Q: What does r2SCAN+D4 give for WMoSe₄ [Pmm2]?
A: The formation energy per atom is -0.67 eV/atom.

Q: What does r2SCAN+D4 give for GeWO₄ [Cc]?
A: The energy above the convex hull of competing phases is 62 meV atom⁻¹.

Task: estimate the HSE result for SrZnPH [P4/nmm].
Answer: total magnetic moment per atom 0.00 μB/atom

Task: estimate the HSE result for AuGeAs₂Te₅ [P2/m].
Answer: computed smallest direct gap 0.66 eV

Task: estimate the DD-r2SCANH with spin-orbit coupling result for paralaurionite (Pb(OH)Cl).
Answer: computed band gap Eg 4.34 eV

Task: estimate the HSE result for NaTlSe₂ [I4₁/amd].
Answer: computed band gap Eg 1.08 eV

Q: What does HSE give for PdSiSe [Pca2₁]?
A: The computed smallest direct gap is 0.88 eV.

Task: estimate the r²SCAN result for Ag₂ScInF₁₂ [P1̄].
Answer: atomic volume 14.6 Å³ per atom

Q: What does HSE give for KClF [I4/mmm]?
A: The computed band gap Eg is 4.54 eV.

Q: What does HSE give for SrBiO₂Cl [Cmcm]?
A: The computed smallest direct gap is 4.64 eV.
When it is measured, the band gap is 3.5 eV (powder).

Task: estimate the HSE result for pyrochlore Y₂Ge₂O₇ [Fd3̄m].
Answer: atomic volume 11.0 Å³ per atom
When Y2Ge2O7 (P43212) is measured, the volume is 13.01 Å³/atom (295 K, diffraction).

Q: What does r²SCAN give for Al2C [Fm-3m]?
A: The atomic volume is 12.8 Å³ per atom.

Q: What does r²SCAN give for ThPd₂ [Cmcm]?
A: The formation energy per atom is -0.88 eV/atom.

Task: estimate the r2SCAN+rVV10 result for antiperovskite K₃OBr.
Answer: conduction-band density of states effective mass 0.39 m0, minimum directional electron effective mass 0.40 m0, heaviest principal electron mass 0.40 m0, energy separation to the next conduction band at the CBM 1.57 eV, valence-band DOS effective mass 5.47 m0 and hole effective mass in the lightest direction 1.83 m0

Task: estimate the GGA-PBEsol result for MgZrS₂ [P4/mmm] (wavelength: 633, thickness: 10).
Answer: lowest principal plasma energy 5.46 eV, median-to-maximum ratio of the plasma frequencies along the three principal axes 1, energy width ΔE of the transparent range above the lowest plasmon resonance 0.00 eV, R(633 nm) 59 %, −ε1/ε2 at 633 nm 0.92 and perceptual lightness L* 74

Task: estimate the r²SCAN result for PtAu [P4/nmm].
Answer: total magnetic moment per atom 0.00 μB/atom

Task: estimate the r²SCAN result for CoSbTe [P2₁3].
Answer: formation energy per atom -0.14 eV/atom

Task: estimate the r2SCAN+rVV10 result for Cs2InTe2Se2 [P-4m2].
Answer: total magnetic moment per atom 0.00 μB/atom

Q: What does GGA-PBE give for Tl₃SbS₃ [R3m]?
A: The calculated density is 6.55 g/cc, the energy above the convex hull of competing phases is 49 meV atom⁻¹ and the crystal binding energy relative to isolated atoms is 2.86 eV/atom.

Q: What does r2SCAN+rVV10 give for KIrS₂ [R3̄m]?
A: The atomic volume is 19.7 Å³ per atom.

Task: estimate the r²SCAN result for Lu₃MnPd₄ [Im3̄m].
Answer: atomic volume 18.7 Å³ per atom

Task: estimate the r2SCAN+rVV10, harmonic result for Rb2BaO2 [P-3m1] (element: Ba).
Answer: r2SCAN+vdW frequency of the lowest optical mode at Γ (imaginary modes shown as negative) 61 1/cm, ω_max(Γ) (r2SCAN, no LO-TO splitting) 356 1/cm, lowest cell-doubling phonon frequency (r2SCAN, negative if imaginary) 23 1/cm, max. imag. phonon freq. (r2SCAN, listed as negative, 0 if none) 0 1/cm, ω_max (r2SCAN) 369 1/cm and average phonon frequency (r2SCAN) 148 1/cm

Task: estimate the r²SCAN result for Ba₂AlNbO₆ [P3̄m1].
Answer: computed band gap Eg 3.26 eV

Q: What does r2SCAN+rVV10 give for CsCuZrSe3 [Cmcm]?
A: The frequency of the lowest-lying optical mode is 32 1/cm and the highest zone-centre vibrational frequency including the LO shift is 248 1/cm.

Task: estimate the r2SCAN+rVV10 result for GaTeBr [Pnnm].
Answer: calculated density 4.98 g/cc, energy above the convex hull of competing phases -48 meV atom⁻¹ and crystal binding energy relative to isolated atoms 3.01 eV/atom
In experiments on GaTeBr (phase not stated), the density is 4.83 g/cm³.

Q: What does r2SCAN+rVV10 give for LiBiNb2S4 [R-3m]?
A: The lowest principal plasma energy is 0.97 eV, the planar-surface αs is 56 %, the −ε1/ε2 at 633 nm is 0.00 and the R(633 nm) is 43 %.

Task: estimate the r²SCAN result for BaYbIn₂Pb₂ [P6̄m2].
Answer: atomic volume 32.8 Å³ per atom

Q: What does GGA-PBE give for TaVH₃ [Cmme] (compare: mixture)?
A: The volume per atom (PBE) is 8.05 Å³ per atom, the GGA-PBE formation energy E_form is -0.130 eV/atom and the PBE maximum on-site magnetic moment is 0.00 Bohr magnetons.

Task: estimate the r2SCAN+rVV10 result for BaZnS₂ [Cmc2₁].
Answer: atomic volume 24.4 Å³ per atom

Q: What does r2SCAN+rVV10 give for KAuSe₂ [P4/mbm]?
A: The computed smallest direct gap is 1.28 eV.

Q: What does r2SCAN+rVV10 give for Ni₄Bi₁₃I₆ [P2/m]?
A: The calculated density is 8.08 g/cc, the energy above the convex hull of competing phases is 27 meV atom⁻¹, the crystal binding energy relative to isolated atoms is 2.83 eV/atom and the DOS at EF is 0.25 per eV per atom.

Q: What does GGA-PBEsol give for NbAu₂ [P6/mmm]?
A: The minimum eigenvalue of the electron-phonon resistivity tensor ρe-ph at 300 K is 8.61 micro-ohm cm, the maximum-to-minimum directional resistivity ratio is 2.91, the ρph(77 K) from Ziman's resistivity formula is 2.34 micro-ohm cm, the relative temperature coefficient of the electron-phonon resistivity, d(ln ρ)/dT, at 300 K is 0.36 % per K, the electron mean free time in the Drude model at 300 K is 14.4 fs and the ħω_p (PBEsol) is 4.71 eV.